Calculations on the (110) surface of pyrite-type ZnSe2 (space group Pa-3) (8.8 Å film) with PBE0@PBE yield a calculated bandgap energy of 2.55 eV.
Calculations on hexagonal sodium bismuthide(0001) surface (space group P6<sub>3</sub>/mmc, hexagonal) (thickness t = 19.2 Å) with HSEsol yield a calculated bandgap energy of 0.41 eV. When Na3Bi (P63/mmc) is measured, the band gap is 0.3 eV (film, 2 layers, 5 K, scanning tunnelling spectroscopy).
Calculations on alpha-bismuth(11-20) surface (thickness t = 4.6 Å) with r2SCAN+rVV10 yield a calculated bandgap energy of 0.00 eV. Experiment gives bulk Bi (R-3m) a smallest direct gap of 0.01 eV (0 K, L-point gap of a semimetal, indirect band overlap).
With DFT (PBEsol), we obtain for trigonal dititanium carbide(11-20) surface (space group R-3m, rhombohedral) (thickness t = 6.2 Å) a calculated bandgap energy of 0.00 eV.
With DFT (PBE), we obtain for monoclinic hafnium oxide(010) surface (thickness t = 10.3 Å) a calculated bandgap energy of 1.88 eV. Measurements on bulk HfO2 (monoclinic, P21/c) find a band gap of 5.8 eV.
Calculations on orthorhombic hafnium silicate (space group Cmmm, orthorhombic) with HSE06@PBE yield a calculated bandgap energy of 3.70 eV. Experiment gives HfSiO4 (amorphous) a band gap of 6.0 eV.
With DFT-LDA, we obtain for monoclinic Co<sub>3</sub>NiSi<sub>2</sub>(010) surface (space group P2<sub>1</sub>/m, monoclinic) (thickness t = 3.7 Å) a calculated bandgap energy of 0.00 eV.
With revPBE, we obtain for rhombohedral GaInO<sub>3</sub> (space group R-3, rhombohedral) a calculated bandgap energy of 1.87 eV. In the lab, GaInO3 (β-Ga2O3 type, C2/m) shows a band gap of 3.3 eV (approximate).